DFT results

crystal; symmetry; functional; volume [Å^3/atom]; measured
LaNaTe2; R-3m, No. 166; r²SCAN+rVV10; 34.1; -
InCd7Mg23AgO32; Cm, No. 8; r²SCANh; 12.8; -
MoKN2; C2/c, No. 15; r²SCAN+rVV10; 17.9; -
Pt3Mo8Ti11Sc2B24; Pmmm, No. 47; r²SCAN; 10.4; -
ScNi2Te4; P-3m1, No. 164; r²SCAN+rVV10; 22.0; -
TiN4O12; P2_1/c, No. 14; r²SCAN+rVV10; 12.2; volume = 13.18 Å³/atom (diffraction)
CsRbCa2HfNb2O10; P21/c; r²SCAN; 14.6; -
MgNb2O4; Pnnm; r²SCAN; 11.2; -
BiBaO3; Pnma, No. 62; PBEsol; 17.0; BiBaO3 (C2/m): volume = 16.42 Å³/atom (diffraction)
Ti3GeSi2; Pnma, No. 62; r²SCAN; 15.1; -
SnRhFe; F-43m, No. 216; r²SCAN; 18.2; -
KSc5O2; P-6m2; r²SCAN; 19.4; -
Ho2AcO9H9; P6_3/m, No. 176; HSE06; 9.4; -
IrGd2O6; P2_12_12_1, No. 19; r²SCAN; 13.4; -
SnPtNb; F-43m, No. 216; r²SCAN; 20.6; -
Ti2Hf2N3; R-3m, No. 166; r²SCAN; 12.0; -